Relaxed structures from a DFT study of Ni on B's site in BP (F-43m)

They can include metastable forms and reference structures, such as a clean host or a free molecule. Learned potentials proposed many of the starting structures, and made any amorphous part.

A periodic cell (B63NiP64, charge +1), relaxed in r2SCAN:
128
Lattice="-9.0723 0 9.0723 0 9.0723 9.0723 -9.0723 9.0723 0" pbc="T T T"
B -4.541 4.541 0.004
B -6.805 6.813 0.015
B -2.281 0.005 2.276
B -9.062 6.786 2.284
B -4.527 6.794 2.266
B -9.068 11.347 2.278
P -3.398 3.395 3.394
P -5.669 5.666 3.399
P -7.932 7.939 3.408
P -10.195 10.2 3.4
B -4.539 0.011 4.537
B -9.065 4.538 4.53
B -4.534 4.53 4.531
B -0.008 4.54 4.537
B -11.339 6.807 4.537
B -6.802 6.799 4.535
B -2.27 6.795 4.525
B -9.067 9.07 4.537
B -4.536 9.063 4.53
B -11.335 11.337 4.529
P -5.671 3.398 5.668
P -7.937 5.668 5.669
P -3.403 5.667 5.666
P -10.202 7.938 5.672
P -5.672 7.936 5.667
P -12.467 10.207 5.67
P -7.935 10.207 5.671
P -10.204 12.471 5.669
B -2.323 9.067 6.743
B -6.803 0.017 6.801
B -4.531 2.267 6.8
B -6.806 4.53 6.802
B -2.268 4.533 6.798
B -13.611 6.811 6.807
B -9.071 6.8 6.803
B -4.541 6.8 6.798
B -0.018 6.813 6.801
B -11.336 9.072 6.804
B -6.804 9.07 6.801
B -9.069 11.34 6.803
B -6.809 13.617 6.806
P -7.94 3.392 7.938
P -10.204 5.666 7.935
P -5.672 5.668 7.934
P -12.469 7.939 7.939
P -7.938 7.937 7.934
P -3.412 7.938 7.928
P -14.732 10.208 7.941
P -10.204 10.207 7.938
P -5.673 10.207 7.933
P -12.47 12.473 7.937
P -7.94 12.476 7.937
P -10.209 14.738 7.936
Ni -9.117 0.099 9.115
B -9.069 4.528 9.065
B -4.534 4.538 9.062
B -11.336 6.8 9.068
B -6.806 6.8 9.067
B -2.291 6.784 9.06
B -13.602 9.071 9.072
B -9.071 9.07 9.069
B -4.541 9.069 9.064
B -11.337 11.34 9.071
B -6.805 11.341 9.067
B -2.283 11.346 9.064
B -15.843 11.36 9.07
B -9.073 13.61 9.07
P -10.198 3.39 10.193
P -12.467 5.665 10.202
P -7.94 5.668 10.2
P -14.726 7.938 10.213
P -10.205 7.937 10.201
P -5.676 7.939 10.199
P -12.468 10.205 10.204
P -7.939 10.207 10.201
P -3.405 10.2 10.192
P -14.72 12.491 10.214
P -10.204 12.474 10.204
P -5.67 12.471 10.201
P -12.489 14.731 10.21
P -7.938 14.737 10.206
P -16.856 10.266 10.316
P -10.28 16.909 10.272
B -11.334 4.525 11.331
B -6.803 4.54 11.337
B -9.073 6.801 11.334
B -4.541 6.808 11.335
B -11.338 9.069 11.336
B -6.806 9.072 11.335
B -13.601 11.339 11.339
B -9.072 11.339 11.336
B -4.533 11.335 11.332
B -11.338 13.609 11.336
B -6.801 13.604 11.336
B -15.82 9.067 11.389
P -10.206 5.666 12.465
P -12.471 7.935 12.468
P -7.942 7.938 12.466
P -14.713 10.211 12.5
P -10.208 10.207 12.467
P -5.672 10.207 12.467
P -16.999 12.485 12.486
P -12.473 12.477 12.47
P -7.938 12.473 12.469
P -14.743 14.745 12.476
P -10.212 14.732 12.485
P -12.487 17.004 12.485
B -6.809 6.81 13.608
B -9.075 9.071 13.598
B -15.872 11.341 13.612
B -11.343 11.34 13.599
B -6.803 11.339 13.602
B -13.608 13.611 13.606
P -10.216 7.939 14.723
P -12.505 10.211 14.708
P -7.944 10.207 14.729
P -14.745 12.482 14.743
P -10.215 12.49 14.718
P -17.01 14.743 14.737
P -12.477 14.746 14.742
P -14.739 17.009 14.736
B -9.072 11.357 15.843
B -13.615 11.341 15.869
B -11.341 13.61 15.872
P -10.321 10.262 16.855
P -12.491 12.486 16.997
P -14.741 14.744 17.006
P -16.974 16.978 16.97

A periodic cell (B63NiP64, charge -2, atomic moments summing to 0.7 μB), relaxed in r2SCAN:
128
Lattice="-9.0723 0 9.0723 0 9.0723 9.0723 -9.0723 9.0723 0" pbc="T T T"
P -3.4 3.397 3.398
P -5.673 5.668 3.399
P -7.935 7.941 3.388
P -10.2 10.208 3.388
B -4.539 4.53 4.535
B -6.81 6.806 4.533
B -9.071 9.072 4.527
B -11.337 11.332 4.533
P -5.676 3.395 5.673
P -7.94 5.665 5.666
P -3.403 5.667 5.669
P -10.205 7.94 5.663
P -5.668 7.937 5.665
P -12.48 10.203 5.665
P -7.938 10.206 5.664
P -10.206 12.476 5.663
B -6.816 4.527 6.811
B -9.075 6.803 6.801
B -4.535 6.806 6.807
B -11.343 9.07 6.801
B -6.804 9.072 6.8
B -13.618 11.328 6.811
B -9.072 11.34 6.8
B -11.338 13.605 6.806
P -7.948 3.381 7.943
P -10.207 5.667 7.937
P -5.67 5.665 7.936
P -12.48 7.938 7.937
P -7.937 7.936 7.935
P -3.39 7.943 7.931
P -14.765 10.197 7.944
P -10.208 10.206 7.935
P -5.668 10.206 7.935
P -12.481 12.474 7.936
P -7.939 12.475 7.936
P -10.204 14.748 7.931
Ni -9.013 0.067 9.008
B -9.075 4.53 9.072
B -11.344 6.802 9.07
B -6.804 6.802 9.071
B -13.618 9.069 9.073
B -9.074 9.071 9.071
B -4.531 9.072 9.067
B -11.344 11.34 9.071
B -6.803 11.341 9.069
B -15.864 11.354 9.099
B -13.604 13.614 9.08
B -9.072 13.612 9.068
B -11.338 15.874 9.081
P -10.205 3.385 10.201
P -12.48 5.665 10.203
P -7.94 5.666 10.204
P -14.761 7.937 10.203
P -10.209 7.935 10.206
P -5.666 7.94 10.202
P -12.479 10.204 10.204
P -7.938 10.206 10.205
P -3.389 10.208 10.195
P -14.733 12.485 10.2
P -10.204 12.476 10.201
P -5.665 12.477 10.202
P -12.471 14.745 10.192
P -7.934 14.748 10.2
P -10.213 16.991 10.21
P -16.946 10.272 10.313
B -11.336 4.532 11.332
B -6.801 4.539 11.341
B -13.614 6.807 11.332
B -9.074 6.801 11.341
B -4.529 6.806 11.335
B -11.344 9.071 11.34
B -6.803 9.071 11.34
B -13.607 11.344 11.341
B -9.073 11.341 11.34
B -4.534 11.332 11.333
B -11.338 13.615 11.334
B -6.809 13.605 11.334
B -9.086 15.875 11.334
B -11.334 18.132 11.331
B -15.846 9.097 11.373
B -18.119 11.373 11.373
P -10.208 5.664 12.476
P -12.479 7.935 12.476
P -7.941 7.939 12.476
P -14.726 10.201 12.488
P -10.206 10.204 12.475
P -5.668 10.205 12.477
P -17.015 12.491 12.488
P -12.47 12.478 12.468
P -7.939 12.475 12.478
P -14.739 14.748 12.469
P -10.196 14.746 12.466
P -12.469 17.023 12.466
B -11.337 6.807 13.61
B -6.803 6.801 13.605
B -13.61 9.081 13.605
B -9.077 9.069 13.613
B -15.874 11.344 13.606
B -11.344 11.343 13.603
B -6.815 11.329 13.614
B -18.134 13.609 13.606
B -13.607 13.611 13.604
B -9.085 13.616 13.599
B -11.339 15.879 13.597
B -13.605 18.132 13.601
P -12.493 10.201 14.72
P -14.743 12.474 14.74
P -10.203 12.486 14.727
P -17.016 14.725 14.724
P -12.471 14.748 14.737
P -14.738 17.014 14.733
P -10.207 7.937 14.755
P -7.949 10.197 14.76
B -11.377 9.097 15.839
B -18.123 15.838 15.843
B -13.609 11.342 15.87
B -9.104 11.355 15.858
B -15.875 13.606 15.87
B -11.344 13.611 15.87
B -13.609 15.874 15.871
B -15.872 18.117 15.867
P -10.317 10.274 16.937
P -16.958 16.898 16.95
P -12.492 12.491 17.011
P -14.73 14.727 17.011
B -11.376 11.373 18.114
B -13.611 13.61 18.128
B -15.85 15.84 18.118

A periodic cell (B63NiP64, atomic moments summing to 0.7 μB), relaxed in r2SCAN:
128
Lattice="-9.0723 0 9.0723 0 9.0723 9.0723 -9.0723 9.0723 0" pbc="T T T"
B -9.066 6.797 2.271
P -3.401 3.399 3.394
P -5.671 5.669 3.395
P -7.935 7.941 3.402
P -10.203 10.206 3.398
B -2.267 2.266 4.53
B -4.537 4.534 4.53
B -6.805 6.803 4.532
B -9.072 9.073 4.532
P -5.672 3.398 5.666
P -7.939 5.668 5.666
P -3.401 5.669 5.664
P -10.205 7.938 5.666
P -5.672 7.938 5.665
P -12.474 10.205 5.664
P -7.938 10.207 5.666
P -10.206 12.475 5.664
B -4.537 2.265 6.8
B -6.808 4.531 6.8
B -2.266 4.537 6.799
B -9.073 6.803 6.799
B -4.54 6.802 6.797
B -11.34 9.072 6.798
B -6.806 9.072 6.799
B -9.073 11.341 6.798
P -7.943 3.395 7.936
P -10.206 5.668 7.933
P -5.672 5.668 7.932
P -12.473 7.937 7.933
P -7.939 7.937 7.933
P -3.409 7.941 7.927
P -14.744 10.201 7.935
P -10.206 10.206 7.932
P -5.673 10.206 7.932
P -12.474 12.473 7.932
P -7.939 12.475 7.932
P -10.202 14.744 7.93
Ni -9.068 0.052 9.065
B -9.073 4.532 9.066
B -4.534 4.538 9.063
B -11.34 6.802 9.066
B -6.806 6.802 9.066
B -2.279 6.797 9.059
B -13.606 9.071 9.066
B -9.073 9.072 9.066
B -4.539 9.072 9.065
B -11.339 11.341 9.066
B -6.805 11.341 9.065
B -15.859 11.352 9.068
B -9.072 13.609 9.064
P -10.204 3.394 10.197
P -12.474 5.667 10.199
P -7.939 5.668 10.199
P -14.74 7.939 10.2
P -10.206 7.936 10.199
P -5.672 7.938 10.198
P -12.472 10.206 10.199
P -7.938 10.206 10.2
P -3.405 10.206 10.196
P -14.729 12.485 10.206
P -10.205 12.475 10.198
P -5.671 12.475 10.199
P -12.482 14.737 10.201
P -7.938 14.744 10.195
P -16.908 10.276 10.317
P -10.273 16.949 10.265
B -11.338 4.531 11.33
B -6.804 4.538 11.335
B -13.607 6.803 11.332
B -9.073 6.802 11.332
B -4.535 6.807 11.332
B -11.34 9.071 11.332
B -6.805 9.072 11.333
B -2.283 9.074 11.347
B -13.602 11.341 11.335
B -9.072 11.341 11.332
B -4.537 11.339 11.332
B -11.338 13.611 11.33
B -6.806 13.61 11.331
B -15.835 9.074 11.375
B -18.136 11.36 11.361
P -10.206 5.667 12.467
P -12.474 7.937 12.466
P -7.939 7.937 12.466
P -14.721 10.21 12.489
P -10.205 10.205 12.465
P -5.671 10.205 12.467
P -17.009 12.488 12.484
P -12.472 12.479 12.466
P -7.938 12.474 12.466
P -14.742 14.744 12.467
P -10.209 14.737 12.476
P -12.484 17.012 12.478
B -9.071 4.537 13.603
B -11.34 6.802 13.598
B -6.804 6.805 13.599
B -13.609 9.069 13.601
B -9.073 9.071 13.599
B -4.535 9.074 13.601
B -15.875 11.342 13.606
B -11.342 11.34 13.595
B -6.806 11.338 13.601
B -13.608 13.61 13.601
B -9.069 13.61 13.6
B -11.34 15.88 13.601
P -10.208 7.938 14.731
P -12.496 10.209 14.713
P -7.941 10.201 14.735
P -14.744 12.478 14.738
P -10.213 12.484 14.722
P -17.012 14.733 14.723
P -12.474 14.744 14.736
P -14.732 17.01 14.724
B -9.068 6.787 15.847
B -11.382 9.073 15.826
B -6.786 9.069 15.851
B -13.613 11.341 15.868
B -9.075 11.351 15.85
B -15.878 13.611 15.87
B -11.341 13.61 15.869
B -13.607 15.878 15.869
P -10.321 10.272 16.901
P -16.947 16.936 16.936
P -12.491 12.487 17.001
P -14.732 14.734 17.004
B -11.366 11.359 18.128
B -13.61 13.61 18.136
B -15.857 15.86 18.132

A periodic cell (B26NiP27, charge +1), relaxed in HSE06 with forces of up to 0.16 eV/Å left:
54
Lattice="-6.8043 0 6.8043 0 6.8043 6.8043 -6.8043 6.8043 0" pbc="T T T"
B -2.352 2.337 0.038
B -4.471 4.452 0.038
B -0.022 2.259 2.244
B -4.552 6.78 2.242
B -2.266 4.541 2.304
P -3.411 3.395 3.408
P -5.684 5.666 3.388
P -7.943 7.927 3.388
B -4.552 4.536 4.53
B -6.813 6.797 4.529
B -2.297 6.81 4.542
B -9.075 9.057 4.53
B -4.549 9.06 4.531
B -6.792 11.301 4.537
P -5.693 3.417 5.658
P -7.945 5.666 5.659
P -3.428 5.676 5.659
P -10.198 7.917 5.66
P -5.681 7.927 5.659
P -7.933 10.177 5.657
B -4.546 2.263 6.75
B -2.278 4.525 6.749
B -6.818 4.541 6.81
B -9.072 6.792 6.81
B -4.554 6.802 6.81
B -6.808 9.052 6.809
P -7.957 3.422 7.939
P -10.191 5.652 7.939
P -5.685 5.67 7.938
P -7.941 7.924 7.939
P -3.436 7.941 7.939
P -10.216 10.198 7.936
P -5.67 10.171 7.94
P -12.451 7.97 7.957
P -7.982 12.426 7.956
B -2.27 6.813 9.046
B -6.801 11.335 9.048
B -4.546 4.528 9.062
B -6.814 6.796 9.091
B -9.081 9.066 9.063
B -4.556 9.052 9.109
P -7.93 5.675 10.236
P -10.226 7.941 10.186
P -5.697 7.918 10.236
P -12.476 10.182 10.182
P -7.955 10.216 10.183
P -10.206 12.457 10.187
B -6.834 9.096 11.342
B -9.077 11.338 11.335
B -11.33 13.588 11.347
P -8.131 8.132 12.465
P -10.215 10.199 12.459
P -12.3 12.266 12.465
Ni -6.814 6.796 13.351

A periodic cell (B26NiP27, net moment 1 μB), relaxed in HSE06 with forces of up to 0.19 eV/Å left:
54
Lattice="-6.8043 0 6.8043 0 6.8043 6.8043 -6.8043 6.8043 0" pbc="T T T"
B -2.312 2.327 0.015
B -4.482 4.489 0.015
B -4.537 2.266 2.296
B -0.007 2.278 2.284
B -6.788 4.54 2.283
B -2.258 4.549 2.296
B -9.063 6.822 2.28
B -4.535 6.799 2.28
P -3.398 3.408 3.417
P -5.664 5.675 3.418
P -7.934 7.946 3.419
B -6.82 2.307 4.525
B -9.067 4.543 4.542
B -11.31 6.792 4.529
B -4.531 4.543 4.558
B -6.8 6.809 4.553
B -9.069 9.078 4.558
P -5.68 3.412 5.673
P -7.936 5.676 5.675
P -3.398 5.692 5.673
P -10.201 7.929 5.673
P -5.663 7.945 5.673
P -7.918 10.208 5.672
B -4.554 2.254 6.787
B -6.804 4.546 6.821
B -2.241 4.56 6.786
B -9.067 6.805 6.822
B -4.533 6.815 6.821
B -6.794 9.074 6.821
P -7.942 3.417 7.945
P -10.199 5.667 7.944
P -5.667 5.679 7.946
P -7.931 7.941 7.945
P -3.4 7.952 7.944
P -10.202 10.211 7.946
P -5.657 10.205 7.945
P -12.463 7.961 8.023
P -7.941 12.462 8.021
B -6.799 6.811 9.092
B -9.067 9.078 9.078
B -11.335 11.346 9.077
P -7.924 5.683 10.229
P -10.211 7.946 10.199
P -5.674 7.937 10.23
P -12.469 10.2 10.196
P -7.933 10.225 10.196
P -10.192 12.48 10.199
B -9.093 6.828 11.332
B -11.335 9.079 11.348
B -13.583 11.313 11.329
P -8.082 8.108 12.421
P -12.322 12.317 12.422
P -10.201 10.213 12.48
Ni -6.799 6.81 13.444

A periodic cell (B26NiP27, charge -1), relaxed in HSE06 with forces of up to 0.15 eV/Å left:
54
Lattice="-6.8043 0 6.8043 0 6.8043 6.8043 -6.8043 6.8043 0" pbc="T T T"
B -4.534 2.265 2.272
B -6.797 4.53 2.302
B -9.065 6.807 2.296
B -4.544 6.803 2.293
B -6.811 9.078 2.299
P -3.401 3.404 3.407
P -5.665 5.666 3.427
P -7.942 7.944 3.426
B -9.075 4.535 4.54
B -4.528 4.534 4.566
B -6.803 6.806 4.56
B -9.078 9.078 4.566
P -5.684 3.393 5.668
P -7.944 5.668 5.674
P -3.383 5.688 5.671
P -10.223 7.924 5.67
P -5.663 7.944 5.675
P -7.922 10.219 5.669
B -4.579 2.232 6.806
B -6.807 4.534 6.815
B -9.08 6.802 6.816
B -4.527 6.809 6.816
B -6.801 9.077 6.816
B -9.029 11.379 6.809
P -7.943 3.394 7.933
P -10.224 5.668 7.932
P -5.667 5.671 7.935
P -7.94 7.939 7.936
P -3.382 7.943 7.932
P -10.206 10.207 7.934
P -5.664 10.217 7.934
P -12.507 7.927 8.042
P -7.907 12.485 8.051
B -9.073 4.542 9.076
B -6.803 6.805 9.076
B -9.073 9.075 9.074
B -11.338 11.34 9.074
P -7.936 5.674 10.207
P -10.214 7.935 10.194
P -5.671 7.938 10.207
P -12.478 10.199 10.194
P -7.933 10.215 10.195
P -10.199 12.48 10.195
B -9.094 6.829 11.311
B -11.337 9.076 11.344
B -6.824 9.104 11.306
B -13.587 11.312 11.306
B -11.317 13.586 11.31
P -8.032 8.057 12.381
P -12.376 12.361 12.381
P -10.206 10.208 12.482
Ni -6.81 6.8 13.513
B -9.089 9.098 13.587
B -11.322 11.318 13.588

A periodic cell (B26NiP27, charge -2, net moment 1 μB), relaxed in HSE06:
54
Lattice="-6.8043 0 6.8043 0 6.8043 6.8043 -6.8043 6.8043 0" pbc="T T T"
B -6.822 4.533 2.291
B -9.073 6.786 2.29
B -4.534 6.825 2.29
P -3.401 3.403 3.402
P -5.671 5.673 3.397
P -7.936 7.938 3.397
B -9.075 4.534 4.545
B -6.804 6.805 4.548
B -4.533 9.077 4.545
B -4.538 4.541 4.551
B -9.069 9.07 4.551
P -5.673 3.391 5.67
P -7.94 5.669 5.673
P -3.387 5.675 5.67
P -10.22 7.936 5.67
P -5.667 7.941 5.673
P -7.935 10.22 5.67
B -6.803 4.533 6.814
B -9.078 6.806 6.814
B -4.529 6.805 6.814
B -11.343 9.073 6.832
B -6.804 9.078 6.814
B -9.069 11.342 6.832
P -7.935 3.387 7.935
P -10.224 5.674 7.935
P -5.667 5.67 7.94
P -7.94 7.941 7.94
P -3.383 7.937 7.935
P -10.206 10.207 7.929
P -5.672 10.223 7.935
P -12.461 7.959 8.001
P -7.952 12.455 8.003
B -9.067 4.543 9.073
B -6.804 6.806 9.083
B -13.59 9.077 9.094
B -9.074 9.076 9.083
B -4.54 9.068 9.073
B -11.337 11.339 9.083
P -7.936 5.673 10.217
P -10.212 7.929 10.201
P -5.671 7.938 10.217
P -12.484 10.202 10.201
P -7.927 10.213 10.201
P -10.2 12.486 10.201
B -9.095 6.835 11.323
B -6.831 9.099 11.324
B -13.58 11.316 11.324
B -11.316 13.58 11.323
P -8.027 8.038 12.391
P -12.384 12.378 12.391
P -10.206 10.208 12.489
Ni -6.805 6.804 13.515
B -9.085 9.09 13.59
B -11.326 11.325 13.59

A periodic cell (B26NiP27, charge -3), relaxed in HSE06:
54
Lattice="-6.8043 0 6.8043 0 6.8043 6.8043 -6.8043 6.8043 0" pbc="T T T"
B -4.536 2.268 2.268
P -3.396 3.41 3.4
P -5.668 5.684 3.382
P -7.925 7.941 3.382
B -4.535 4.552 4.548
B -6.798 6.812 4.544
B -9.059 9.073 4.547
B -9.068 4.54 4.55
P -5.66 3.395 5.675
P -7.932 5.678 5.677
P -3.378 5.679 5.675
P -10.217 7.948 5.674
P -5.663 7.947 5.676
P -7.932 10.228 5.675
Ni -6.786 0.017 6.786
B -6.794 4.538 6.817
B -9.072 6.815 6.818
B -4.524 6.81 6.818
B -6.799 9.084 6.818
B -11.311 9.106 6.854
B -9.077 11.333 6.853
P -7.924 3.386 7.938
P -10.223 5.685 7.939
P -5.662 5.677 7.947
P -7.933 7.947 7.947
P -3.37 7.939 7.939
P -10.194 10.219 7.931
P -5.67 10.238 7.938
P -12.425 7.994 7.986
P -7.958 12.45 7.978
B -9.057 4.552 9.072
B -11.325 6.849 9.096
B -6.796 6.813 9.093
B -13.565 9.089 9.094
B -9.066 9.083 9.094
B -11.33 11.348 9.093
B -6.832 11.344 9.091
B -9.069 13.581 9.094
P -7.931 5.679 10.228
P -10.197 7.932 10.217
P -5.662 7.946 10.23
P -12.481 10.218 10.216
P -7.917 10.211 10.215
P -10.201 12.496 10.215
B -9.078 6.851 11.344
B -6.834 9.091 11.346
B -13.566 11.333 11.346
B -11.324 13.575 11.342
B -11.33 9.084 11.356
P -7.974 7.993 12.439
P -12.425 12.433 12.437
P -10.199 10.215 12.495
B -9.067 9.083 13.585
B -11.332 11.345 13.585

A periodic cell (B26NiP27, charge -1, net moment 2 μB), relaxed in HSE06 with forces of up to 0.19 eV/Å left:
54
Lattice="-6.8043 0 6.8043 0 6.8043 6.8043 -6.8043 6.8043 0" pbc="T T T"
B -2.312 2.316 0.009
B -4.491 4.491 0.009
B -4.543 2.262 2.287
B -2.26 4.545 2.287
P -3.401 3.403 3.407
P -5.673 5.674 3.391
P -7.935 7.937 3.39
B -6.829 2.299 4.533
B -9.071 4.538 4.542
B -4.541 4.543 4.545
B -11.312 6.781 4.533
B -6.804 6.805 4.54
B -9.066 9.068 4.545
B -4.536 9.073 4.542
B -6.779 11.311 4.533
P -5.674 3.404 5.67
P -7.937 5.672 5.669
P -3.401 5.676 5.67
P -10.206 7.935 5.67
P -5.67 7.939 5.669
P -7.933 10.207 5.67
B -6.805 4.54 6.816
B -9.07 6.804 6.816
B -4.537 6.807 6.816
B -11.332 9.083 6.812
B -6.802 9.071 6.816
B -9.08 11.331 6.812
P -7.94 3.404 7.941
P -10.206 5.669 7.941
P -5.671 5.673 7.944
P -7.936 7.938 7.944
P -3.402 7.942 7.941
P -10.206 10.207 7.93
P -5.667 10.206 7.941
P -12.436 7.98 7.981
P -7.976 12.435 7.981
B -11.336 6.813 9.08
B -6.803 6.805 9.092
B -13.598 9.078 9.08
B -9.073 9.076 9.08
B -11.338 11.339 9.08
B -6.813 11.337 9.08
B -9.075 13.602 9.08
P -7.931 5.677 10.231
P -10.214 7.934 10.197
P -5.676 7.934 10.231
P -12.48 10.198 10.196
P -7.931 10.217 10.197
P -10.198 12.482 10.197
B -9.099 6.829 11.337
P -8.079 8.087 12.415
P -12.333 12.328 12.415
P -10.206 10.208 12.479
Ni -6.804 6.805 13.458

A periodic cell (B26NiP27, net moment 3 μB), relaxed in HSE06 with forces of up to 0.22 eV/Å left:
54
Lattice="-6.8043 0 6.8043 0 6.8043 6.8043 -6.8043 6.8043 0" pbc="T T T"
Ni -6.804 6.805 0.049
B -2.291 0.009 2.292
B -0.003 2.293 2.291
B -6.8 4.514 2.291
B -4.512 6.798 2.292
P -3.401 3.403 3.393
P -5.672 5.673 3.397
P -7.935 7.938 3.397
B -4.523 0.003 4.523
B -6.806 2.282 4.524
B -2.266 2.269 4.536
B -9.073 4.536 4.542
B -4.537 4.538 4.536
B -6.804 6.805 4.538
B -2.28 6.803 4.524
B -4.535 9.075 4.542
P -5.673 3.407 5.663
P -7.937 5.672 5.665
P -3.406 5.674 5.663
P -10.201 7.937 5.663
P -5.67 7.939 5.665
P -7.934 10.204 5.663
B -4.511 2.295 6.792
B -6.804 4.538 6.807
B -2.292 4.512 6.792
B -9.071 6.805 6.807
B -4.537 6.806 6.807
B -6.803 9.072 6.807
P -7.938 3.402 7.929
P -10.206 5.67 7.928
P -5.671 5.672 7.933
P -7.937 7.938 7.933
P -3.401 7.941 7.928
P -10.206 10.207 7.94
P -5.669 10.209 7.929
P -12.363 8.051 8.044
P -8.049 12.364 8.044
B -9.07 4.538 9.071
B -4.539 4.541 9.078
B -6.804 6.805 9.074
B -9.068 9.07 9.078
B -4.538 9.072 9.072
P -7.936 5.672 10.201
P -10.201 7.938 10.209
P -5.672 7.939 10.201
P -12.476 10.212 10.208
P -7.936 10.203 10.208
P -10.211 12.477 10.209
B -13.606 11.329 11.329
P -8.017 8.019 12.391
P -12.394 12.396 12.391
P -10.206 10.208 12.477
B -9.086 9.088 13.601
B -11.326 11.327 13.601

A periodic cell (B26NiP27, net moment 1 μB), relaxed in DD-RSH-CAM with forces of up to 0.11 eV/Å left:
54
Lattice="-6.8043 0 6.8043 0 6.8043 6.8043 -6.8043 6.8043 0" pbc="T T T"
B -2.306 2.319 0.014
B -4.488 4.497 0.014
B -4.537 2.268 2.29
B -6.794 4.537 2.29
B -9.071 6.817 2.289
B -4.529 6.804 2.29
B -6.804 9.083 2.29
P -3.397 3.408 3.413
P -5.664 5.675 3.417
P -7.935 7.945 3.417
B -6.819 2.309 4.52
B -9.069 4.541 4.547
B -11.304 6.794 4.521
B -4.532 4.542 4.557
B -6.799 6.811 4.554
B -9.068 9.078 4.558
P -5.678 3.409 5.674
P -7.935 5.676 5.676
P -3.397 5.688 5.674
P -10.202 7.932 5.674
P -5.664 7.945 5.677
P -7.921 10.211 5.673
B -4.542 2.265 6.794
B -6.803 4.544 6.821
B -2.252 4.551 6.794
B -9.068 6.806 6.821
B -4.531 6.814 6.821
B -6.797 9.076 6.821
P -7.938 3.409 7.945
P -10.202 5.671 7.945
P -5.666 5.678 7.945
P -7.932 7.942 7.945
P -3.397 7.95 7.945
P -10.202 10.212 7.947
P -5.661 10.21 7.944
P -12.425 7.991 8.046
P -7.978 12.433 8.046
B -9.062 4.548 9.093
B -6.799 6.81 9.09
B -9.067 9.078 9.083
B -11.336 11.346 9.083
P -7.927 5.681 10.225
P -10.21 7.936 10.203
P -5.672 7.939 10.225
P -12.479 10.201 10.202
P -7.924 10.224 10.202
P -10.193 12.488 10.203
B -9.1 6.826 11.325
B -13.584 11.311 11.324
B -11.334 9.079 11.351
P -8.099 8.118 12.376
P -12.305 12.307 12.376
P -10.202 10.212 12.496
Ni -6.799 6.81 13.438

A periodic cell (B26NiP27, charge -1), relaxed in DD-RSH-CAM with forces of up to 0.22 eV/Å left:
54
Lattice="-6.8043 0 6.8043 0 6.8043 6.8043 -6.8043 6.8043 0" pbc="T T T"
B -4.533 2.266 2.272
B -6.798 4.529 2.303
B -2.269 4.541 2.272
B -9.067 6.806 2.298
B -4.544 6.804 2.294
B -6.81 9.079 2.3
P -3.401 3.404 3.407
P -5.665 5.666 3.425
P -7.942 7.945 3.425
B -9.074 4.535 4.541
B -4.528 4.535 4.565
B -6.803 6.806 4.559
B -9.078 9.078 4.565
P -5.682 3.394 5.669
P -7.943 5.668 5.674
P -3.384 5.686 5.672
P -10.222 7.926 5.671
P -5.664 7.943 5.675
P -7.924 10.218 5.67
B -4.576 2.235 6.809
B -6.806 4.535 6.816
B -9.079 6.803 6.816
B -4.527 6.809 6.816
B -6.801 9.076 6.816
B -9.031 11.376 6.811
P -7.942 3.395 7.934
P -10.224 5.669 7.933
P -5.666 5.671 7.936
P -7.941 7.94 7.937
P -3.383 7.942 7.933
P -10.206 10.207 7.932
P -5.665 10.216 7.935
P -12.501 7.933 8.04
P -7.914 12.479 8.051
B -6.803 6.806 9.076
B -9.074 9.076 9.076
B -11.337 11.34 9.076
P -7.937 5.673 10.206
P -10.214 7.934 10.194
P -5.67 7.938 10.206
P -12.479 10.199 10.194
P -7.932 10.215 10.195
P -10.198 12.481 10.195
B -9.096 6.828 11.311
B -11.338 9.076 11.345
B -6.822 9.106 11.306
B -13.589 11.31 11.306
B -11.315 13.588 11.31
P -8.044 8.069 12.37
P -12.365 12.35 12.37
P -10.206 10.208 12.482
Ni -6.811 6.799 13.514
B -9.091 9.1 13.591
B -11.32 11.316 13.591

A periodic cell (B26NiP27, charge -2, net moment 1 μB), relaxed in DD-RSH-CAM with forces of up to 0.10 eV/Å left:
54
Lattice="-6.8043 0 6.8043 0 6.8043 6.8043 -6.8043 6.8043 0" pbc="T T T"
P -3.401 3.403 3.399
P -5.673 5.675 3.392
P -7.934 7.936 3.392
B -9.075 4.534 4.546
B -4.539 4.542 4.548
B -6.803 6.806 4.548
B -9.068 9.07 4.548
B -4.532 9.077 4.546
P -5.671 3.393 5.672
P -7.94 5.669 5.672
P -3.389 5.673 5.672
P -10.218 7.938 5.672
P -5.667 7.942 5.672
P -7.936 10.219 5.672
B -6.803 4.534 6.816
B -9.076 6.806 6.816
B -4.531 6.805 6.816
B -11.333 9.082 6.838
B -6.805 9.077 6.816
B -9.079 11.332 6.838
P -7.934 3.387 7.937
P -10.223 5.675 7.937
P -5.667 5.67 7.944
P -7.94 7.941 7.944
P -3.384 7.936 7.937
P -10.206 10.207 7.922
P -5.673 10.224 7.937
P -12.44 7.976 7.995
P -7.972 12.437 7.998
B -9.065 4.544 9.073
B -11.338 6.828 9.093
B -6.803 6.805 9.088
B -13.586 9.077 9.092
B -9.075 9.077 9.089
B -4.542 9.067 9.073
B -11.336 11.338 9.089
B -6.826 11.338 9.092
B -9.075 13.587 9.093
P -7.938 5.672 10.22
P -10.213 7.921 10.203
P -5.669 7.939 10.22
P -12.492 10.201 10.204
P -7.919 10.214 10.204
P -10.199 12.494 10.203
B -9.096 6.835 11.327
B -6.831 9.098 11.328
B -13.58 11.317 11.328
B -11.315 13.58 11.327
P -8.049 8.056 12.378
P -12.362 12.36 12.378
P -10.206 10.208 12.494
Ni -6.806 6.803 13.475
B -9.088 9.092 13.596
B -11.324 11.324 13.596
